Calculated properties

Crystal & Space group & Case & Theory & Remark & Result & expt. \\
\hline
MgCdGe$_2$As$_4$ & I$\bar{4}$ & +1% axial strain in the [100] direction & GGA-PBEsol & - & calculated band gap 0.23 eV & - \\
PdNiSi$_2$ & Pmn2$_1$ & - & GGA-PBEsol & - & calculated band gap 0.00 eV & - \\
Sc$_3$GaAl$_2$N$_6$ & P3m1 & - & SCAN+rVV10 & - & mean atomic volume 12.5 Å^3/atom & - \\
TaAlW2 & Fm-3m & - & PET-OMAD-S (machine-learned potential) & - & second-order elastic constant C$_{11}$ 200.9 GPa; second-order elastic constant C$_{12}$ 220.3 GPa; second-order elastic constant C$_{44}$ 109.1 GPa & - \\
delta′-niobium mononitride & P6$_3$/mmc & under uniaxial strain of +1.6% in the [0001] direction, other dimensions fixed & r²SCAN & - & density of electronic states g(E) within roughly 0.2 eV on either side of the Fermi level 0.183 states/eV per atom; mean Fermi velocity ⟨v$_F$⟩ 4.148 10⁵ m/s; orientationally averaged unscreened plasma frequency 2.829 eV; ħω_p,ab 2.659 eV; Drude plasma energy ħω_p along the c axis 3.140 eV; directionally averaged resistivity–mean free path product 28.15 10⁻¹⁶ Ω m² & NbN (Fm-3m): plasma energy 7.17 eV (film, 295 K, Drude-Lorentz fit to published optical spectra), plasma energy 10.6 eV (film, ellipsometry), plasma energy 9.15 eV (film, Drude-Lorentz fit to a published dielectric function) \\
LuIn$_2$AuO$_6$ & P$\bar{1}$ & - & r²SCAN & - & electron effective mass m* 1.00 m_e & - \\
YZrN$_2$ & C2/m & - & WC & - & density of electronic states g(E) within roughly 0.4 eV on either side of the Fermi level 0.249 states/eV per atom & - \\
Sn$_5$GeSe$_6$ & C2/m & - & SCAN+rVV10 & doubtful: it includes the strain energy of another functional's geometry & E$_f$ -0.33 eV per atom & - \\
D019 Ti$_3$Ga & - & - & MACE-MPA-0 (machine-learned potential) & - & E$_f$ -0.33 eV per atom & - \\
KCuC2 & P4/mmm & - & r²SCAN & without LO-TO splitting & highest phonon wavenumber at q = 0 (without LO–TO splitting) 1992 cm^-1 & KCuC2 (P42/mmc): highest zone-centre phonon 1959 cm⁻¹ (powder, Raman) \\
SrZnAsF & P4/nmm & - & r²SCAN & - & E$_f$ -2.12 eV per atom & - \\
CaAg$_2$Se$_2$ & P$\bar{3}$m1 & - & PET-OMAD-S+D3(BJ) (machine-learned potential) & - & Voigt–Reuss–Hill shear modulus 23.06 GPa; modulus of elasticity (Hill average) 62.00 GPa; second-order elastic constant C$_{11}$ 103.1 GPa; second-order elastic constant C$_{12}$ 56.58 GPa; second-order elastic constant C$_{13}$ 48.21 GPa; second-order elastic constant C$_{33}$ 88.59 GPa & - \\
Hg$_4$SiGe$_3$Te$_4$ & P3m1 & -1.5% equibiaxial strain in (0001) & v2-sregTM & - & density of electronic states g(E) within roughly 0.4 eV on either side of the Fermi level 0.226 states/eV per atom & - \\
CoMoN2 & P63/mmc & on the lattice of CdMoN2 & WC & - & density of electronic states g(E) within roughly 0.2 eV on either side of the Fermi level 0.711 states/eV per atom; spin polarisation near the Fermi level -85.19 %; maximum atom-resolved spin moment 2.415 Bohr magnetons & - \\
RbKAg$_2$Te$_2$ & P$\bar{3}$m1 & - & MACE-MPA-0 (machine-learned potential) & - & wavenumber of the lowest-lying optical phonon at the Brillouin zone centre (negative if imaginary) 28.73 cm^-1 & - \\
Sc4HfTiIn6 & I4/mmm & +1.5% biaxial strain in the (001) plane & PET-OMat-S (machine-learned potential) & - & wavenumber of the lowest-lying optical phonon at the Brillouin zone centre (negative if imaginary) 62.44 cm^-1 & - \\